DFT results

We ran HSE06 on Rb at the Li position (3-fold site) in lithium oxide (Li2O) in Pnma (1 in 32) and found that its calculated max. energy gap near EF is 6.478 eV and its calculated energy separation between the highest filled and lowest empty states is 6.478 eV. Measurements on undoped Li2O (Fm-3m) find a band gap of 8.0 eV (single crystal). When Al3 F18 Gd1 La2 in Immm is calculated with HISS, the largest atomic spin magnetic moment is 6.915 μB. When Bi1 N1 Pr2 in P4/nmm is calculated with PBEsol, the unit-cell parameter a is 4.619 Å, the c-axis lattice parameter is 9.086 Å, the volumetric mass density is 8.649 g/cm^3, the average nearest-neighbor distance is 2.517 Å and the shortest interatomic distance is 2.170 Å. Experiment gives Bi1 N1 Pr2 (P4/nmm) a = 4.718, c = 9.295 Å. When the neutral Vac_Ir defect (next to 10 Ir and 2 Si) in Ir7 Si1 in Fm-3m (supercell of 32 atoms) is calculated with HSEsol (remark: doubtful: the k-mesh, or the interpolation on it, may be too coarse), the DOS near EF (about ±0.4 eV) is 0.511 states/eV per atom. When a neutral Se vacancy (2-fold site) in Al5As3Se3 in Pm (33-atom cell, from the pure elements) is calculated with LDA (remark: doubtful: it includes the strain energy of another functional's geometry), the defect formation energy is 2.44 eV. When the Cu_Cr defect (8-fold site) in Au5 Cr3 in Cmmm (with 16.7% copper) is calculated with r2SCAN (remark: not the ground state), the unit-cell parameter a is 7.540 Å, the b-axis lattice constant is 8.394 Å, the c-axis lattice parameter is 4.227 Å, the average of the 8 shortest interatomic distances from the doping site is 2.741 Å and the change in cell volume per atom is -2.015 %. We ran r2SCAN on the Ba_Rb defect in F4 Rb2 V1 in I4/mmm (1 out of 8) (remark: doubtful) and found that its net spin magnetisation per cell is 0.016 μB and its largest atomic spin magnetic moment is 2.429 μB. When the S6 Sc5 (010) surface in C2/m (5.4 Å thick film) is calculated with PBEsol, the work function φ is 3.56 eV. When the Mg3 S2 Se1 (100) surface in Immm (9.3 Å thick film) is calculated with WC, the EA is 3.70 eV. We ran r²SCAN+rVV10 on the (11-20) surface of CsAcS2 in R-3m (8.9 Å film) and found that its EA is 1.45 eV. When Ag2 Ca1 Se2 in P-3m1 is calculated with r²SCAN+D4 (remark: doubtful: it includes the strain energy of another functional's geometry), the formation energy per atom is -0.99 eV/atom. We ran r2SCAN on Li substituting for K in KV3O8 in P21/m (1 in 4) and found that its substitutional energy is 0.79 eV. When Sc substituting for Nb in palmierite-type Ba3Nb2O8 in R-3m (1 in 4) is calculated with r2SCAN, the unit-cell parameter a is 6.014 Å, the c-axis lattice parameter is 21.71 Å, the average of the 4 shortest interatomic distances from the doping site is 1.969 Å and the change in cell volume per atom is 0.041 %. We ran HSE06 on Cr1 Cs1 F6 Mn1 in P312 and found that its calculated max. energy gap near EF is 4.866 eV, its calculated energy separation between the highest filled and lowest empty states is 4.866 eV and its largest atomic spin magnetic moment is 4.647 μB. We ran HSE06 on the C4 Nb2 Ti3 (001) surface in C2/m (6.5 Å thick film) (remark: doubtful: it includes the strain energy of another functional's geometry) and found that its surface energy γ is 2.65 J/m2. We ran HSE06 on O6 Os1 Ra2 Y1 in Fm-3m (remark: not the ground state) and found that its calculated max. energy gap near EF is 1.815 eV, its calculated energy separation between the highest filled and lowest empty states is 1.815 eV and its largest atomic spin magnetic moment is 2.183 μB.